Cd3InScO6 (space group R3m) was studied in GGA-PBEsol, where its average volume per atom equals 14.7 Å³ per atom.

YNbO4 (yttrium niobium oxide) (space group P-4m2) was studied in GGA-PBE, where its theoretical direct band gap equals 2.139 eV. In the lab, YNbO4 (monoclinic fergusonite, C2/c) shows a band gap of 4.55 eV (powder, UV-vis diffuse reflectance).

Within CHGNet 0.3.0+D3(BJ) (machine-learned potential), InSe (space group R3m) (+1.5% biaxial strain in the (0001) plane) is found to have an average volume per atom of 29.4 Å³ per atom.

Within GGA-PBEsol, MnNi2Si (space group Fm-3m) is found to have a net magnetic moment μ of 0.92 μB/atom.